Computed values

Formula  Space group  System  Functional  Remark  Result  observed
gamma-KNO3  -  -  r2SCAN+rVV10  -  total magnetic moment per atom 0.00 Bohr magnetons per atom  -
Ca8Si19O40F12  P1, triclinic  -  PBEsol  -  formation energy from the elements -3.09 eV per atom  -
CaLaRu4B4  P4/mmm  -  r2SCAN+rVV10  -  total magnetic moment per atom 0.00 Bohr magnetons per atom  -
BaSr  Pm-3m  wavelength: 633, thickness: 10  r2SCAN, for the best-conducting or the mean polarisation  above a zero of ε1 at 3.79 eV that is too damped to count  lowest plasmon excitation energy (polarization-averaged or polarized along the best-conducting direction) 5.71 eV  -
LiLaTi2O6  Cmmm, orthorhombic  -  HSE06  -  theoretical minimum direct band gap 3.32 eV  -
Na4BiH  Cmc21, orthorhombic  -  r2SCAN with independent particles and r2SCAN's gap, at long wavelengths  -  long-wavelength birefringence in the independent-particle approximation 0.045; n(0) (IPA) 2.81  -
KGaSi  P63/mmc, hexagonal  -  r2SCAN  -  lattice thermal conductivity along the most conductive direction at 300 K (BTE, r2SCAN) 12.16 W m⁻¹ K⁻¹; phonon mean free path at 50% cumulative lattice thermal conductivity at 300 K (BTE, r2SCAN) 22.7 nm; r2SCAN-BTE orientationally averaged lattice thermal conductivity at 300 K in the isotopically pure limit 9.45 W m⁻¹ K⁻¹; four-phonon contribution to the total scattering rate of heat-carrying phonons at 300 K (BTE, r2SCAN) 26 %; r2SCAN lattice thermal conductivity for 50 nm grains normalized to the bulk value at 300 K 62 %  -
Zr3O4F4  P-6, hexagonal  -  r2SCAN  -  optical dielectric constant 3.48; lowest optical phonon frequency at Γ 86 cm^-1; max. Gamma-point phonon frequency (incl. LO/TO splitting) 869 cm^-1; average polar-mode frequency ⟨ω⟩ 101 cm^-1  -
inverse spinel Mg2SnO4  Imma, orthorhombic  -  a calculation of effective masses (r2SCAN on HSE06's structure, without spin-orbit coupling)  or more  effective hole mass m_h* along the direction of largest mass 50 m0  -
CsCdIBr2  P4/mmm, tetragonal  -  r2SCAN+rVV10  -  total magnetic moment per atom 0.00 Bohr magnetons per atom  -
GaSe  P-3m1, trigonal  -  HSE06+D3  -  V/N 23.6 Å³/atom  GaSe (P63/mmc): volume = 24.13 Å³/atom (diffraction)
MgPtTeO6  P312  temperature: 300, grain: 20  Boltzmann equation in PET-MAD (on a structure that the potential relaxed and DFT didn't)  -  mean free path above which phonons carry half of the heat at 300 K (Boltzmann transport, machine-learned potential) 48.0 nm; average lattice thermal conductivity at 300 K for a grain size of 20 nm (BTE, machine-learning potential) 4.7 W m⁻¹ K⁻¹  -
BiInSe2I  R3m, rhombohedral  -  r2SCAN with spin-orbit coupling  -  VBM k-linear spin-splitting strength (r2SCAN+SOC) 0.64 eV Å; valley splitting at the valence band maximum (r2SCAN) 0.000 meV  -
KBOS  P-6  -  LDA  -  D_calc 1.88 g/cm³  -
In2SiS4  I222, orthorhombic  -  r2SCAN+rVV10  -  total magnetic moment per atom 0.00 Bohr magnetons per atom  -
Li2SrOBr2  Cmc21, orthorhombic  -  r2SCAN  -  formation energy from the elements -2.12 eV per atom  -
wurtz-stannite Li2CdGeO4  -  -  PBE  -  electron effective mass 0.37 m0  -
Tl4CdBr6  Im-3m  -  r2SCAN+rVV10  -  D_calc 5.85 g/cm³; energy above the convex hull of competing phases 83 meV/atom; cohesive energy per atom 2.69 eV per atom  -
LiBaCl3  I4/mcm, tetragonal  -  HSE06  -  theoretical minimum direct band gap 5.78 eV  -
YCuOTe  P4/nmm  -  PBE  -  formation energy from the elements -1.82 eV per atom  -
Lu2PS  R-3m, rhombohedral  -  r2SCAN  -  total magnetic moment per atom 0.00 Bohr magnetons per atom  -
rock-salt PbTe  -  -  r2SCAN+rVV10  -  lowest optical phonon frequency at Γ 35 cm^-1; max. Gamma-point phonon frequency (incl. LO/TO splitting) 119 cm^-1  -
orthorhombic BaH2  -  -  r2SCAN+rVV10  -  formation energy from the elements -0.66 eV per atom  formation enthalpy = -41 kcal/mol (298 K)
AgPoI  P4/nmm, tetragonal  -  r2SCAN+rVV10, for the best-conducting or the mean polarisation  -  lowest plasmon excitation energy (polarization-averaged or polarized along the best-conducting direction) 3.12 eV  -